| Compound | Symmetry | Case | Functional | Remark | Result | lab value |
|---|---|---|---|---|---|---|
| cesium hexaiodostannate(IV) double perovskite | - | geometry: r2SCAN-rVV10 | hybrid DFT (HSE06) | - | calculated minimum direct energy gap 0.77 eV | - |
| cesium thiocyanate | Pnma | - | PBEsol, Reuss's bound at 300 K, on the crystal relaxed again in that | - | bulk modulus 8 GPa | bulk modulus 13.2 GPa (adiabatic) |
| wurtzite GaN | P63mc | on the r2SCAN structure | r2SCANh | - | calculated energy gap 3.07 eV | band gap 3.4 eV (wurtzite, optical) |
| demicheleite-(Cl) (BiSCl) | Pnma | on the r2SCAN+rVV10 structure | r2SCANh | - | calculated minimum direct energy gap 2.75 eV | band gap 1.89 eV (SbSI type) |
| 1T-platinum(IV) sulfide | - | - | BEEF-vdW | - | E_form -0.32 eV per atom | formation enthalpy -26 kcal/mol (298 K) |
| cementite (iron carbide) | - | - | PET-OMat (a learned potential that was trained on PBE), at its own relaxed structure and not DFT's | - | volume per atom 9.4 Å³/atom | volume 9.69 Å³/atom (280 K, diffraction) |
| titanite-type CaSi2O5 | C2/c | - | revTPSS | - | lattice parameter a 6.375 Å; lattice parameter b 8.423 Å; c 6.585 Å; β 113.34 ° | a = 6.342 Å (single crystal, single-crystal X-ray diffraction at room pressure, on the paper's own axes) |
| B5BaKO9 | P2_1/c | at the r2SCAN geometry | PBEsol-1/2 | - | calculated minimum direct energy gap 8.03 eV | - |
| α-sodium thiophosphate | - | - | DFT (LDA) | without LO-TO splitting | highest-frequency Γ mode without LO–TO splitting 556 cm^-1 | highest zone-centre phonon 570 cm⁻¹ (powder, 100 K, Raman) |
| PRe2 | Pnma | - | RPBE | - | lattice parameter a 5.583 Å; lattice parameter b 2.968 Å; c 10.148 Å | a = 5.54, b = 2.939, c = 10.04 Å (diffraction, on the paper's own axes) |
| scandium(III) chloride | R-3 | - | revPBE | it relaxed far from the starting structure | calculated minimum direct energy gap 3.95 eV | - |
| LiZnN | F-43m | - | RPBE | - | volume per atom 10.3 Å³/atom | volume 9.67 Å³/atom (diffraction) |
| L12 trinickel aluminide | - | - | PBE0 | - | second-order elastic constant C33 249 GPa; second-order elastic constant C44 141 GPa; second-order elastic constant C66 141 GPa | C44 125.1 GPa (single crystal, 300 K) |
| Cs2Hg3I8 | Cm | - | vdW-DF3-opt2 | - | lattice parameter a 7.352 Å; lattice parameter b 21.809 Å; c 7.618 Å; β 110.52 ° | - |
| AlNi2Zr | Fm-3m | - | revPBE+D3 | - | lattice parameter a 6.029 Å | a = 6.123 Å (Cu2MnAl type) |
| lithium fluoride | Fm-3m | - | LAK | - | lattice parameter a 3.995 Å | a = 4.026 Å |
| tetragonal RhTi | - | - | rev-vdW-DF2 | - | longitudinal elastic wave velocity 5.61 km/s; speed of sound (shear) 2.44 km/s; characteristic Debye temperature Θ 334 K | RhTi (phase not stated): Debye temperature 383 K (calorimetric) |
| platinum monosulfide | P4_2/mmc | - | LAK | - | lattice parameter a 3.557 Å; c 6.146 Å | a = 3.47, c = 6.1 Å (cooperite) |
| Co2GaV | Fm-3m | - | HSEsol | - | Co spin magnetic moment ms 1.45 μB; V spin magnetic moment ms 0.52 μB | - |
| chalcopyrite copper gallium telluride | - | - | HSE06+D3 | - | calculated minimum direct energy gap 1.58 eV | band gap 1.18 eV (chalcopyrite) |
| pyrite-type osmium disulfide | - | at the r2SCAN geometry | r2SCANh | - | calculated energy gap 0.69 eV | optical gap 2.0 eV (300 K, direct) |
| CoSn-type PbRh | - | - | r2SCAN+rVV10, corrected for spin-orbit coupling | - | E_form -0.11 eV per atom | formation enthalpy -33 kJ/mol (high-temperature direct synthesis calorimetry) |
| chalcopyrite CuGaS2 | I-42d | - | DFT-PBEsol | - | E_form -0.61 eV per atom | - |
| PtTe | R-3m | - | B3LYP | - | E_form -0.40 eV per atom | - |
| zinc-blende AlP | F-43m | - | hybrid DFT (HSE06) | - | electronic contribution to the dielectric constant 7.22 | electronic permittivity 7.5 (300 K) |
| alpha-chromium metal | - | - | vdW-DF2 | - | Cr spin magnetic moment ms 1.12 μB | ordered moment 0.59 μB (bcc, for Cr, antiferromagnetic state) |
| CuLa3O2S3 | Pnma | - | revPBE+D3 | - | lattice parameter a 13.909 Å; lattice parameter b 3.894 Å; c 12.368 Å | a = 14.032, b = 3.934, c = 12.521 Å (diffraction, on the paper's own axes) |
| C40 TaSi2 | P6422 | - | DFT (r2SCAN) | - | lattice parameter a 4.779 Å; c 6.555 Å | a = 4.782, c = 6.569 Å (CrSi2 type, hexagonal) |
| sillenite-type Bi12GeO20 | - | - | DFT-PBEsol | - | G_iso 33.8 GPa; isotropic Young's modulus 85.6 GPa; polycrystalline Poisson's ratio ν 0.265; second-order elastic constant C11 124 GPa; second-order elastic constant C12 28.7 GPa; second-order elastic constant C13 28.7 GPa | shear modulus 32 GPa, Young's modulus 82 GPa, Poisson's ratio 0.28, C11 128 GPa (single crystal, 300 K), C12 30.5 GPa (point group 23, single crystal) |
| tetragonal bismuthyl bromide | - | - | r2SCAN+rVV10 | - | highest Γ-point phonon frequency including LO-TO splitting 527 cm^-1 | - |
| Heusler MnRh2Sn | - | - | vdW-DF3-opt2 | - | Rh spin magnetic moment ms 0.00 μB; Mn spin magnetic moment ms 3.68 μB | - |
| Bi2Fe4O9 | Pbam | - | revPBE | in its own antiferromagnetic order | magnetic moment per atom 0.00 μB/atom | - |